Calculated properties

B3 aluminum arsenide, -3% uniaxial strain along [111] by PBEsol -> lowest ω_opt(Γ) (< 0 if imaginary) 358.6 cm⁻¹, one-third of the trace of the high-frequency dielectric tensor 9.553 [experimental value: unstrained AlAs (F-43m): electronic permittivity 8.16]
rock-salt lutetium monosulfide (Fm-3m) by PET-MAD-S 1.6 (machine-learned potential) -> E_form -2.17 eV atom⁻¹ [experimental value: formation enthalpy -416.6 kJ/mol (powder, 298 K, Knudsen effusion mass spectrometry with Gibbs-Duhem integration)]
Ge5Si (P3m1), -1% biaxial strain in the (0001) plane by PBEsol -> out-of-plane strain normal to (0001) 0.404 %
YScInN3 (P3m1), +1.5% shear strain between [11-20] and [1-100] by r2SCAN -> energy relative to the unstrained structure 1.135 meV/atom, shear stress 1.860 GPa
Zr-Ti-Fe-Ni compound ZrTi2FeNi2 (P2_1/m), +1% biaxial strain in the (001) plane by PBEsol -> near-Fermi-level density of states (DOS, window half-width ≈ 0.4 eV) 0.781 states/eV per atom, energy relative to the unstrained structure 1.867 meV/atom, avg. in-plane stress (+ = tension) 2.169 GPa
ordered Sn0.1Si0.4Ge0.5 (I-4m2), +2% uniaxial strain along [001], other dimensions held by PBEsol -> average nearest-neighbor distance 2.445 angstrom, minimum first-shell distance around Ge 2.421 angstrom, maximum first-shell Ge–neighbour separation r_max 2.601 angstrom
CsCl-type ZrRu, at 8 GPa by WC -> near-Fermi-level density of states (DOS, window half-width ≈ 0.2 eV) 0.301 states/eV per atom
monoclinic tungsten diphosphide, -0.5% biaxial strain in the (001) plane by PET-OMat-S (machine-learned potential) -> energy relative to the unstrained structure 0.642 meV/atom, avg. in-plane stress (+ = tension) -1.405 GPa
ordered Ga0.5In0.5Sb (P3m1) by PET-OMAD-S (machine-learned potential) (remark: without LO-TO splitting) -> highest-frequency Γ mode without LO–TO splitting 197 cm⁻¹
α-Si3N4 (P31c), -2.4% uniaxial strain along [11-20] by HSE06@PBE -> computed smallest valence-to-conduction band gap at the same k-point 6.247 eV [experimental value: unstrained Si3N4 (P31c): optical gap 5.6 eV (powder, diffuse reflectance edge)]
cadmium metasilicate (R32) by LDA+U -> computed band gap 1.69 eV [experimental value: CdSiO3 (P21/c): band gap 5.1 eV (powder, 10 K, synchrotron UV-VUV luminescence excitation edge)]
ordered Ge0.5Sn0.5HfC (Imm2) by PBEsol -> V/N 18.8 Å³ per atom
ordered Hf0.5Ti0.5Si0.75Ge0.25 (Pm), +5.4% shear strain between [001] and [010] by PET-MAD-S 1.6 (machine-learned potential) -> energy relative to the unstrained structure 18.50 meV/atom, shear stress 6.864 GPa
Ce2ZrO6 (P-3m1) by CHGNet 0.3.0+D3(BJ) (machine-learned potential) -> V/N 12.6 Å³ per atom
Al2PSb (P-4m2) by PBE -> E_form -0.32 eV atom⁻¹
lanthanum zinc titanium oxide La2ZnTi3O10 (I-4m2), +1.6% biaxial strain in the (110) plane by PET-OMAD-S (machine-learned potential) -> energy relative to the unstrained structure 3.983 meV/atom, avg. in-plane stress (+ = tension) 3.244 GPa